Formula & Symmetry & Case & Method & Remark & Result & experiment \\
\hline
ZnAl2O4 spinel & - & point defect Sn_Al, 1 in 8 & r2SCAN+rVV10 & - & calculated largest Eg near the Fermi energy 3.377 eV; calculated ε(lowest unoccupied) − ε(highest occupied) 0.000 eV & - \\
wurtzite SiGe & P63mc & neutral Si-on-Ge antisite, 36-atom cell & DFT-r2SCAN & - & average displacement of first-nearest-neighbor atoms away from the defect site -0.034 angstrom; largest displacement of a host atom 0.035 angstrom & - \\
PdPtF6 & R-3 & - & DFT-PBEsol & doubtful: it includes the strain energy of another functional's geometry & ΔHf -1.22 eV per atom & - \\
TiZrCN & P4mm & point defect Cl_C (next to 5 Ti and 1 Zr), 1 in 8 & DFT (LDA) & - & D(E) averaged from about 0.4 eV below to about 0.4 eV above EF 0.337 states/eV per atom & - \\
ordered Mg0.5Zn0.5O & C2/m & (010) surface plane, 4.5 Å film & PET-OMAD-S (machine-learned potential) & - & surface energy γ 2.01 J/m^2 & - \\
MoN & P63/mmc & (11-20) surface plane, 4.3 Å film & DFT (LDA) & - & D(E) averaged from about 0.2 eV below to about 0.2 eV above EF 0.460 states/eV per atom & - \\
WSSe & P-3m1 & As substituting for S, under +1.5% of biaxial strain in the (0001) plane (on the ordered crystal's own axes), 1 in 8 & TPSS & doubtful: it includes the strain energy of another functional's geometry & energy of substitution 1.79 eV & - \\
C49 TiSi2 & Cmcm & - & MACE-MPA-0 (machine-learned potential) & - & ΔHf -0.57 eV per atom & TiSi2 (Fddd): formation enthalpy = -171 kJ/mol, or -0.591 eV/atom (solute-solvent drop calorimetry) \\
MnNiAl2 & P4/mmm & (110) surface plane, 5.9 Å film & DFT-PBE & - & surface energy γ 1.80 J/m^2 & - \\
MgCd3Zn2S6 & P3m1 & point defect V_Zn^0 (site 2 of 2), 36-atom cell & DFT-PBE & doubtful: the moment doesn't fit the electron count, so bands are partly filled on this k-mesh & cell spin magnetic moment 1.556 μB; maximum atom-resolved spin moment 0.229 μB & - \\
ordered In0.5Ga0.5Sb & P3m1 & (11-20) surface plane, 8.9 Å film & HSE03 & - & calculated direct band gap 1.606 eV & bulk In0.5Ga0.5Sb (alloy, F-43m): band gap = 0.43 eV \\
Al2NP & R3m & neutral Al vacancy (4-fold site), under -1.5% of biaxial strain in the (0001) plane (on the ordered crystal's own axes), 28-atom cell, from the pure elements & DFT (LDA) & doubtful: it includes the strain energy of another functional's geometry & E_form 1.28 eV & - \\
MoSeTe & P-6m2 & point defect Nb_Mo (next to 6 Se), 1 in 8 & MACE-MPA-0 (machine-learned potential) & doubtful: it includes the strain energy of another functional's geometry & energy of substitution -0.55 eV & - \\
InGaSeTe & Cm & isolated sheet, 1 layer & DFT-r2SCAN & doubtful & conduction band minimum below the vacuum level 4.12 eV & - \\
W3MoO12 & P4mm & neutral W vacancy (site 2 of 3), 32-atom cell, from the pure elements & WC & doubtful: it includes the strain energy of another functional's geometry & E_form 19.09 eV & - \\
SnSi2Ge3 & P3m1 & point defect In_Si (site 2 of 2), 1 in 8 & DFT (LDA) & - & D(E) averaged from about 0.4 eV below to about 0.4 eV above EF 0.131 states/eV per atom & - \\
InGaAlAs3 & - & thin film exposing the (11-20) face, about 8 Å thick (on the ordered crystal's own axes), with Sb for the outermost As & DFT (LDA) & - & mean nearest-neighbor separation 2.463 angstrom; separation of the outermost nuclei along the surface normal 7.560 angstrom; shortest interatomic distance between a substituted site and the remainder of the film 2.628 angstrom & - \\
Ba3Cd2Sb4 & C2/m & (010) surface plane, 7.4 Å film & DFT-PBE & - & mean nearest-neighbor separation 3.031 angstrom; height difference between the highest and lowest nuclei in the film 5.462 angstrom; minimum distance between any two atoms 2.789 angstrom & - \\
B6AsP2Sb3 & P31m & - & SevenNet-l3i5 (machine-learned potential) & - & volume 14.9 Å^3/atom & - \\
KNa5Au2O2 & I4/mmm & - & DFT-PBEsol & - & shear modulus (VRH average) 19.44 GPa; Hill Young's modulus EH 48.40 GPa; highest phonon frequency at q = 0 for the cell used in the calculation 355.3 1/cm & - \\
InGaAl2P4 & Cm & (010) surface, 3.9 Å film & DFT-PBEsol & - & mean nearest-neighbor separation 2.318 angstrom; height difference between the highest and lowest nuclei in the film 2.583 angstrom; minimum distance between any two atoms 2.281 angstrom & - \\
ordered LiMg0.5Hg0.5 & P4/mmm & - & DFT-PBE & - & Debye temperature from elastic constants 219.8 K & - \\
β-GaS & P63/mmc & sheet, 2 layers & PBE+D3(BJ) & - & electron band mass 0.52 m0 & - \\
Ta2CuAl & Pmmm & (110) surface plane, 9.3 Å film & LDA (VWN) & doubtful: it includes the strain energy of another functional's geometry & surface energy γ 2.41 J/m^2 & - \\